DFT results

MACE-MPA-0 (machine-learned potential) run on La2Ni8GaCu [P-6m2] finished: GH = 54.10 GPa, Hill-averaged Young's modulus = 141.9 GPa, elastic stiffness constant C11 = 188.2 GPa, elastic stiffness constant C12 = 95.59 GPa, elastic stiffness constant C13 = 83.03 GPa, elastic stiffness constant C33 = 232.9 GPa
GGA-PBE run on CsI [P6₃/mmc], at p = 1 GPa finished: GH = 3.86 GPa, Hill-averaged Young's modulus = 10.52 GPa, elastic stiffness constant C11 = 14.44 GPa, elastic stiffness constant C12 = 11.48 GPa, elastic stiffness constant C13 = 11.04 GPa; vs measured: CsI (CsCl type, Pm-3m) at ambient pressure: shear modulus 7.3 GPa; CsI (cubic, Pm-3m) at ambient pressure: Young's modulus 18 GPa (polycrystal, 293 K)
PET-OMAD-S (machine-learned potential) run on Zr2HfNb2N5 [R3m] finished: GH = 139.6 GPa, Hill-averaged Young's modulus = 354.8 GPa, elastic stiffness constant C11 = 427.8 GPa, elastic stiffness constant C12 = 142.8 GPa, elastic stiffness constant C13 = 200.2 GPa, elastic stiffness constant C33 = 381.5 GPa
PET-OMat-S (machine-learned potential) run on CoFe₂Mn [R3m] finished: GH = 109.5 GPa, Hill-averaged Young's modulus = 252.6 GPa, elastic stiffness constant C11 = 311.5 GPa, elastic stiffness constant C12 = 40.86 GPa, elastic stiffness constant C13 = -1.83 GPa, elastic stiffness constant C33 = 399.2 GPa
PET-MAD-S 1.6 (machine-learned potential) run on CdZnSSe [P3m1], on the lattice of HgZnSSe finished: GH = 21.49 GPa, Hill-averaged Young's modulus = 57.16 GPa, elastic stiffness constant C11 = 84.99 GPa, elastic stiffness constant C12 = 42.71 GPa, elastic stiffness constant C13 = 36.24 GPa, elastic stiffness constant C33 = 105.1 GPa
GGA-PBEsol run on KYSn2O6 [P4/mmm] finished: GH = 88.88 GPa, Hill-averaged Young's modulus = 224.8 GPa, elastic stiffness constant C11 = 301.6 GPa, elastic stiffness constant C12 = 79.62 GPa, elastic stiffness constant C13 = 87.70 GPa
LDA run on InN (remark: doubtful) finished: GH = 55.36 GPa, Hill-averaged Young's modulus = 147.3 GPa, elastic stiffness constant C11 = 224.9 GPa, elastic stiffness constant C12 = 115.9 GPa, elastic stiffness constant C13 = 94.58 GPa, elastic stiffness constant C33 = 239.6 GPa; vs measured: C12 104 GPa (298 K); InN (P63mc): C11 225 GPa (film, grazing-incidence inelastic x-ray scattering), C13 108 GPa (film, grazing-incidence inelastic x-ray scattering), C33 265 GPa (film, grazing-incidence inelastic x-ray scattering)
LDA run on AuBr [P42/ncm] finished: GH = 9.32 GPa, Hill-averaged Young's modulus = 24.89 GPa, elastic stiffness constant C11 = 41.35 GPa, elastic stiffness constant C12 = 31.86 GPa, elastic stiffness constant C13 = 16.48 GPa
SevenNet-l3i5 (machine-learned potential) run on AlN₆Sc₂Y₃ [P2/m] finished: GH = 100.5 GPa, Hill-averaged Young's modulus = 251.7 GPa, isotropic Poisson ratio (VRH) = 0.252, longitudinal wave velocity of the polycrystalline aggregate = 7.729 km/s, transverse elastic wave velocity in the polycrystal = 4.449 km/s, ΘD (elastic) = 629.7 K
revPBE run on layered CoLiO₂ [R-3m] finished: GH = 84.09 GPa, Hill-averaged Young's modulus = 210.4 GPa, elastic stiffness constant C11 = 330.3 GPa, elastic stiffness constant C12 = 94.00 GPa, elastic stiffness constant C13 = 61.77 GPa; vs measured: shear modulus 80 GPa (pulse-echo ultrasound), Young's modulus 198 GPa (pulse-echo ultrasound)
EAM (force field) run on CoCu [P-6m2] finished: GH = 61.03 GPa, Hill-averaged Young's modulus = 160.0 GPa, elastic stiffness constant C11 = 236.5 GPa, elastic stiffness constant C12 = 120.6 GPa, elastic stiffness constant C13 = 71.97 GPa, elastic stiffness constant C33 = 267.9 GPa
GGA-PBE run on AlAs₂In₂P [I-4m2], fixed In₂GaPAs₂ cell finished: GH = 31.60 GPa, Hill-averaged Young's modulus = 79.81 GPa, elastic stiffness constant C11 = 104.8 GPa, elastic stiffness constant C12 = 21.96 GPa, elastic stiffness constant C13 = 41.69 GPa
GFN1-xTB (tight binding) run on NTi finished: GH = 101.3 GPa, Hill-averaged Young's modulus = 265.7 GPa, elastic stiffness constant C11 = 369.2 GPa, elastic stiffness constant C12 = 167.2 GPa, elastic stiffness constant C44 = 101.5 GPa; vs measured: shear modulus 176.2 GPa, Young's modulus 450 GPa (298 K), C11 625 GPa (cubic), C12 171 GPa (cubic), C44 163 GPa (cubic)
PET-OMat-S (machine-learned potential) run on Al₈CuNi₆Pt [Pmmm] finished: GH = 62.80 GPa, Hill-averaged Young's modulus = 166.0 GPa
SevenNet-0 (machine-learned potential) run on Ag₂MgSiTe₄ [Ama2] (remark: doubtful: it relaxed to a cell whose proportions differ from the given one's by over 8%) finished: GH = 8.00 GPa, Hill-averaged Young's modulus = 22.40 GPa, highest Gamma-point phonon wavenumber of the calculated cell = 318.5 cm^-1, energy relative to the I-4 ordering = 74.86 meV/atom
PET-MAD-S 1.6 (machine-learned potential) run on CuGa2SnN4 [P-6m2] finished: GH = 68.75 GPa, Hill-averaged Young's modulus = 182.8 GPa, elastic stiffness constant C11 = 315.8 GPa, elastic stiffness constant C12 = 205.3 GPa, elastic stiffness constant C13 = 92.70 GPa, elastic stiffness constant C33 = 246.6 GPa
PET-OMat-S (machine-learned potential) run on CoGeRuSi [P4mm] finished: GH = 52.50 GPa, Hill-averaged Young's modulus = 143.5 GPa, isotropic Poisson ratio (VRH) = 0.367, longitudinal wave velocity of the polycrystalline aggregate = 5.508 km/s, transverse elastic wave velocity in the polycrystal = 2.525 km/s, ΘD (elastic) = 358.9 K
GFN1-xTB (tight binding) run on ordered Pb₃Cd₀.₅Zn₀.₅Se₄ [P2/m] finished: GH = 21.15 GPa, Hill-averaged Young's modulus = 57.76 GPa
PET-MAD-S 1.6 (machine-learned potential) run on BaO₃Se [P2₁/m], fixed SrSeO₃ cell finished: GH = 37.27 GPa, Hill-averaged Young's modulus = 98.84 GPa, isotropic Poisson ratio (VRH) = 0.326, longitudinal wave velocity of the polycrystalline aggregate = 5.019 km/s, transverse elastic wave velocity in the polycrystal = 2.550 km/s, ΘD (elastic) = 342.6 K
PET-OMat-S (machine-learned potential) run on GeSi4 [C2/m] finished: GH = 57.17 GPa, Hill-averaged Young's modulus = 138.9 GPa, isotropic Poisson ratio (VRH) = 0.215, Vickers hardness predicted by an empirical model = 8.633 GPa, longitudinal wave velocity of the polycrystalline aggregate = 7.332 km/s, transverse elastic wave velocity in the polycrystal = 4.420 km/s; vs measured: Si0.8Ge0.2 (alloy, Fd-3m): Young's modulus 141 GPa (polycrystal, n-type, spark plasma sintered, nanoindentation), Poisson's ratio 0.235 (polycrystal, n-type, ball milled and hot pressed), nanoindentation hardness 13.7 GPa (polycrystal, n-type, ball milled, spark plasma sintered)
MACE-MPA-0 (machine-learned potential) run on HfO₆SiZn₂ [R3] finished: GH = 28.58 GPa, Hill-averaged Young's modulus = 79.77 GPa, elastic stiffness constant C11 = 279.1 GPa, elastic stiffness constant C12 = 121.7 GPa, elastic stiffness constant C13 = 51.66 GPa, elastic stiffness constant C33 = 186.6 GPa
PET-MAD-S 1.6 (machine-learned potential) run on R8 Ge finished: GH = 42.45 GPa, Hill-averaged Young's modulus = 102.7 GPa, energy difference ΔE with respect to the P43212 phase = -13.87 meV/atom, isotropic Poisson ratio (VRH) = 0.210, Vickers hardness predicted by an empirical model = 6.409 GPa, longitudinal wave velocity of the polycrystalline aggregate = 4.479 km/s; vs measured: Ge (Fd-3m): shear modulus 54.8 GPa, Young's modulus 132 GPa, Poisson's ratio 0.27 (298 K); Ge (cubic, Fd-3m): longitudinal speed of sound 5.295 km/s (0 K); Ge (diamond, Fd-3m): Knoop hardness 800 kgf/mm² (298 K)
GFN1-xTB (tight binding) run on ordered AlP₀.₆As₀.₄ [I-4m2] finished: GH = 34.38 GPa, Hill-averaged Young's modulus = 88.44 GPa, elastic stiffness constant C11 = 122.8 GPa, elastic stiffness constant C12 = 30.68 GPa, elastic stiffness constant C13 = 53.84 GPa, elastic stiffness constant C33 = 97.86 GPa
MACE-MPA-0 (machine-learned potential) run on AuCoLaTa [Amm2] finished: GH = 22.05 GPa, Hill-averaged Young's modulus = 60.93 GPa, isotropic Poisson ratio (VRH) = 0.382, longitudinal wave velocity of the polycrystalline aggregate = 3.172 km/s, transverse elastic wave velocity in the polycrystal = 1.388 km/s, ΘD (elastic) = 169.4 K